DFT results

* TlZnCoF6 [P-31c]: PBE+U volume 14 A^3/atom
* monoclinic O$_{5}$TiW [Pm], -1.2% uniaxial strain parallel to [001]: PBEsol total energy per atom referenced to zero strain 1.070 meV atom⁻¹, uniaxial stress σ (positive in tension) -2.137 GPa
* monoclinic Ga$_{2}$InLuO$_{6}$ [Cm]: MACE-MPA-0 (machine-learned potential) enthalpy of formation -2.3 eV atom⁻¹
* MnRu2Si [Fm-3m], on the lattice of MnCo2Si: SCAN net magnetization 0.8 Bohr magnetons per atom
* GaAl3N4 [Pm], -1% biaxial strain in the (010) plane: PBEsol calculated minimum direct band gap 3.542 eV [expt.: Al0.75Ga0.25N (alloy, wurtzite, P63mc): band gap 5.25 eV (film, 300 K, deep-UV photoluminescence)]
* zhangpeishanite (BaClF), (001) in-plane biaxial strain of +2.4%, no out-of-plane cell relaxation: PBE calculated energy gap 5.5 eV
* trigonal ordered Sn$_{0.5}$Si$_{0.5}$C [P3m1], 12% unlike-species pairs, P3m1 ordering: HSE06 (remark: doubtful: it includes the strain energy of another functional's geometry) total energy minus that of the P3m1 configuration in which 25% of pairs are unlike 6.088 meV atom⁻¹
* monoclinic ordered KTa$_{0.5}$Nb$_{0.5}$O$_{3}$ [Pm], biaxially strained by -1.5% in the (001) plane: PBEsol volume 13 A^3/atom
* rhombohedral ordered HgS$_{0.4}$Se$_{0.4}$Te$_{0.2}$ [R3m]: Stillinger-Weber (force field) (remark: without LO-TO splitting) highest-frequency Γ mode without LO–TO splitting 336 cm⁻¹
* monoclinic AlNbO$_{4}$ [C2/m], biaxially strained by +3% in the (100) plane: PBE (remark: doubtful) direction-averaged hole mass m$_{h}$ (harmonic mean) 3.498 m_e
* rhombohedral CuGaTe$_{2}$ [R$\bar{3}$m]: optB88-vdW DOS near E$_{F}$ (about ±0.2 eV) 0.638 states/eV per atom, average v$_{F}$ 6.561 10⁵ m/s
* monoclinic BiN$_{2}$Sc [C2/m]: PBEsol avg. NN distance at the Bi site (6 neighbors) 2.509 Å
* cubic Ag$_{2}$O, (001) in-plane biaxial strain of -1.5%, no out-of-plane cell relaxation: SCAN total energy per atom referenced to zero strain 5.714 meV atom⁻¹, half-trace of the in-plane stress tensor (compression negative) -3.005 GPa
* rhombohedral As$_{2}$PbSi [R3m]: LDA enthalpy of formation 0.1 eV atom⁻¹
* hcp Re, +1.6% uniaxial strain parallel to [1$\bar{1}$00]: r2SCAN (remark: doubtful) average v$_{F}$ 5.016 10⁵ m/s
* LuGa3O6 [Cm]: PBE (remark: doubtful) direction-averaged hole mass m$_{h}$ (harmonic mean) 1.519 m_e
* hcp Zn [P6$_{3}$/mmc]: PBE DOS near E$_{F}$ (about ±0.2 eV) 0.259 states/eV per atom, average v$_{F}$ 10.94 10⁵ m/s
* orthorhombic ordered Ge$_{0.375}$Si$_{0.625}$ [Amm2], biaxially strained by +4.5% in the (001) plane: GFN1-xTB (tight binding) frequency of the lowest Γ-point optical mode (negative values denote imaginary frequencies) 69.95 cm⁻¹
* anatase O$_{2}$Ti [I4$_{1}$/amd]: LDA a-axis length 3.747 Å, lattice parameter c 9.466 Å, D$_{calc}$ 3.991 g/cm3, average nearest-neighbor distance 1.915 Å, shortest center-to-vertex distance in the Ti coordination polyhedron 1.915 Å, distance from titanium to the furthest atom in its first coordination sphere 1.970 Å [expt.: a = 3.771, c = 9.43 Å (diffraction), density 3.84 g/cm³ (anatase, theoretical density)]
* cubic Ga$_{2}$MnNi [Fm$\bar{3}$m]: rSCAN average v$_{F}$ 4.450 10⁵ m/s
* rhombohedral GePb$_{4}$SeTe$_{4}$ [R3m], (0001) in-plane biaxial strain of +1.6%, no out-of-plane cell relaxation: PBE calculated energy gap 0.5 eV
* monoclinic ordered TiGe$_{0.5}$Si$_{1.5}$ [P2/c], biaxially strained by +1% in the (001) plane: PBE calculated energy gap 0.0 eV
* shandite Co$_{3}$InS$_{2}$Sn, biaxially strained by +1.5% in the (11$\bar{2}$0) plane: PBE volume 16 A^3/atom
* stannite Cu2HgGeS4 [I-42m], +2% biaxial strain in the (001) plane, other dimensions held: r2SCAN total energy per atom referenced to zero strain 7.388 meV atom⁻¹, half-trace of the in-plane stress tensor (compression negative) 3.074 GPa
* cubic Ga$_{3}$Zn [Pm$\bar{3}$m]: PBEsol calculated energy gap 0.0 eV
* orthorhombic Co$_{2}$FeNi [Cmmm], (001) in-plane biaxial strain of -1.5%, no out-of-plane cell relaxation: LDA net magnetization 1.6 Bohr magnetons per atom
* monoclinic ordered Ga$_{0.125}$Al$_{0.875}$P [Pm], -2% uniaxial strain parallel to [010]: LAK direction-averaged hole mass m$_{h}$ (harmonic mean) 0.466 m_e
* diamond cubic Si [Fd-3m]: r2SCAN+rVV10 Voigt–Reuss–Hill shear modulus 68.97 GPa, E$_{VRH}$ 167.8 GPa, elastic stiffness constant C$_{11}$ 169.2 GPa, elastic stiffness constant C$_{12}$ 63.33 GPa, elastic stiffness constant C$_{44}$ 82.36 GPa [expt.: shear modulus 66.2 GPa, Young's modulus 179 GPa, C11 165.7 GPa (diamond cubic, single crystal, 300 K, picosecond acoustics phonon imaging), C12 63.9 GPa (diamond, 300 K), C44 79.5 GPa (single crystal)]
* trigonal ordered AlSe$_{0.75}$S$_{0.25}$ [P3m1], biaxially strained by -0.8% in the (0001) plane: PBE+D3(BJ) a-axis length 3.654 Å, lattice parameter c 16.19 Å, D$_{calc}$ 3.342 g/cm3, average nearest-neighbor distance 2.409 Å, shortest center-to-vertex distance in the Se coordination polyhedron 2.431 Å, distance from selenium to the furthest atom in its first coordination sphere 2.432 Å
* rhombohedral CGeSn$_{2}$ [R3m]: LAK DOS near E$_{F}$ (about ±0.2 eV) 0.142 states/eV per atom
* monoclinic NTiW [Cm], biaxially strained by -1.5% in the (001) plane: r2SCAN a-axis length 5.044 Å, b-axis lattice constant 8.754 Å, lattice parameter c 4.843 Å, D$_{calc}$ 11.45 g/cm3, average nearest-neighbor distance 2.065 Å, shortest center-to-vertex distance in the Ti coordination polyhedron 2.036 Å
* tetragonal CuGe$_{2}$ [I4/mcm], initial space group Fmmm, No. 69: PBEsol a-axis length 6.122 Å, lattice parameter c 5.029 Å, D$_{calc}$ 7.358 g/cm3, average nearest-neighbor distance 2.594 Å, shortest Cu–X distance (X any atom) 2.515 Å